{"formula": "tetragonal chromium monoboride", "xc": "SevenNet-l3i5 (machine-learned potential)", "volume [Å³ per atom]": 8.4, "lab value": "CrB (Cmcm): volume = 8.55 Å³/atom (diffraction)"}
{"formula": "ReFeRhGe", "sg": "F-43m, #216", "xc": "r2SCAN meta-GGA", "remark": "doubtful", "volume [Å³ per atom]": 13.7}
{"formula": "Nb2Ni", "sg": "Cmmm", "case": "Cmmm order", "xc": "r2SCAN meta-GGA", "volume [Å³ per atom]": 15.5}
{"formula": "AsS", "sg": "C2/c", "case": "at 3 GPa", "xc": "r²SCAN+D3(BJ)", "volume [Å³ per atom]": 21.8, "lab value": "AsS (C2/c) at ambient pressure: volume = 25.38 Å³/atom (diffraction)"}
{"formula": "C18H10F2N2S4", "sg": "P-1, #2", "xc": "r²SCAN+D3(BJ)", "volume [Å³ per atom]": 11.1}
{"formula": "CaSbO3", "sg": "R-3", "xc": "DFT (PBEsol)", "volume [Å³ per atom]": 13.6}
{"formula": "Hf3PtS6Se2", "sg": "P3m1, #156", "xc": "rev-vdW-DF2", "volume [Å³ per atom]": 22.4}
{"formula": "MnFe3Co3Pt", "sg": "Pmm2", "case": "+0.8% biaxial strain in the (010) plane", "xc": "MACE-MPA-0 (machine-learned potential)", "volume [Å³ per atom]": 12.4}
{"formula": "BaNiGe2", "sg": "Cmcm, #63", "xc": "DFT (PBEsol)", "volume [Å³ per atom]": 21.0}
{"formula": "Ta3Rh5", "sg": "Cmmm, #65", "case": "+1.2% (010) biaxial strain", "xc": "r2SCAN meta-GGA", "volume [Å³ per atom]": 15.4}
{"formula": "Pb2TaO4", "sg": "I4/mmm, #139", "xc": "DFT-LDA", "volume [Å³ per atom]": 14.7}
{"formula": "Pd4NiCoSn2", "sg": "Pmmm, #47", "xc": "HISS", "volume [Å³ per atom]": 15.1}
{"formula": "Fe4Ni3Pt2", "sg": "Imm2, #44", "xc": "EAM (force field)", "volume [Å³ per atom]": 11.6}
{"formula": "Ti2V6C4AsP3", "sg": "Cm", "xc": "r2SCAN meta-GGA", "volume [Å³ per atom]": 11.6}
{"formula": "BaPt2P", "sg": "I4_1/amd, #141", "case": "+1.5% (110) biaxial strain", "xc": "DFT (PBEsol)", "volume [Å³ per atom]": 25.9}
{"formula": "1T-niobium disulphide", "case": "-1% strain applied along the [11-20] axis", "xc": "rev-vdW-DF2", "volume [Å³ per atom]": 18.8}
{"formula": "Ag4Au5Zn", "sg": "P2/m, #10", "xc": "HSE06 hybrid DFT", "volume [Å³ per atom]": 17.3}
{"formula": "Cu2Ag7", "sg": "P-31m, #162", "case": "external pressure of 12 GPa", "xc": "DFT (PBEsol)", "volume [Å³ per atom]": 14.4}
{"formula": "LuAgS2", "sg": "I4_1md, #109", "case": "external pressure of 6 GPa", "xc": "PET-OMAD-S (machine-learned potential)", "remark": "doubtful", "volume [Å³ per atom]": 18.5}
{"formula": "Nb3Au", "sg": "Pm-3n", "xc": "PET-OMat-S (machine-learned potential)", "volume [Å³ per atom]": 18.0, "lab value": "volume = 17.73 Å³/atom (diffraction)"}
{"formula": "Cd5SSe3Te", "sg": "R3m, #160", "xc": "DFT (PBEsol)", "volume [Å³ per atom]": 22.7}
{"formula": "Ba4CaO5", "sg": "I4/m, #87", "xc": "rigid-ion Morse (force field)", "volume [Å³ per atom]": 19.3}
{"formula": "NaLi2AcBi2", "sg": "P-3m1, #164", "xc": "DFT (PBEsol)", "volume [Å³ per atom]": 26.5}
{"formula": "NaAu3ZrTe4", "sg": "P-42m, #111", "xc": "DFT (PBEsol)", "volume [Å³ per atom]": 29.7}